| Compound | Space group | Case | Theory | Volume [Å³ per atom] | experimental value |
|---|---|---|---|---|---|
| SiGe3O8 | Cmmm | - | rigid-ion Morse (force field) | 9.1 | - |
| Cu2Co3Ni3 | P-4m2 | - | PET-OMat-S (machine-learned potential) | 11.1 | - |
| Li2IrO3 | C2/m | +1% uniaxial strain along [001] | SevenNet-0 (machine-learned potential) | 13.3 | - |
| HfSnO4 | Cmmm | +2% uniaxial strain along [010] | MACE-MPA-0 (machine-learned potential) | 12.9 | - |
| Ba2ZrTiO6 | P4/mmm | -3% biaxial strain in the (001) plane | rigid-ion Morse (force field) | 13.3 | - |
| Ga2NSb | P3m1 | - | PET-MAD-S 1.6 (machine-learned potential) | 18.3 | - |
| CdMgZn2Se4 | P-42m | +1.6% biaxial strain in the (110) plane | PET-OMat-S (machine-learned potential) | 26.5 | - |
| skippenite (Bi2Se2Te) | R-3m | +0.8% uniaxial strain along [11-20] | DFT (LDA) | 29.1 | unstrained Bi2Se2Te (R-3m): volume = 29.43 Å³/atom (diffraction) |
| GaCl2 | Pnna | - | PET-OMat-S (machine-learned potential) | 31.7 | volume = 27.92 Å³/atom (diffraction) |
| TaNbC2 | P-6m2 | -2.4% biaxial strain in the (0001) plane | PET-OMat-S (machine-learned potential) | 11.3 | - |
| Pt3Ni3Si2 | Pmmm | - | DFT-PBE | 12.9 | - |
| Sn7Ge2Si7 | P3m1 | at 2 GPa | GFN1-xTB (tight binding) | 26.0 | - |
| Mo2S2SeTe | P3m1 | +1.2% biaxial strain in the (0001) plane | PET-OMat-S+D3(BJ) (machine-learned potential) | 19.8 | - |
| Ni2GeSi | Pmc21 | -3% biaxial strain in the (001) plane | PET-MAD-S 1.6 (machine-learned potential) | 12.3 | - |
| BaGa2H2 | P-3m1 | +3% uniaxial strain along [0001] | DFT-PBEsol | 17.2 | unstrained BaGa2H2 (P-3m1): volume = 17.40 Å³/atom (diffraction) |
| TaNbO5 | I4mm | - | MACE-MPA-0 (machine-learned potential) | 19.4 | - |
| CuGaCd | Pmmm | - | DFT (LDA) | 17.1 | - |
| cubic BaCl2 | Fm-3m | +0.75% uniaxial strain along [001] | DFT (LDA) | 30.4 | unstrained BaCl2 (Fm-3m): volume = 32.95 Å³/atom (diffraction) |
| GeSi3 | Imm2 | - | DFT-PBE | 21.2 | - |
| VWO5 | Pnma | - | PBE+U | 16.8 | - |
| FePdNi2 | Pmm2 | - | DFT-PBEsol | 11.8 | - |
| InGaAl2N4 | I-4 | at 10 GPa | DFT-PBEsol | 11.2 | - |
| CaRhO2S | P4/mmm | - | DFT-PBE | 15.2 | - |
| rock-salt LuBi | - | +1.6% uniaxial strain along [111] | WC | 29.1 | - |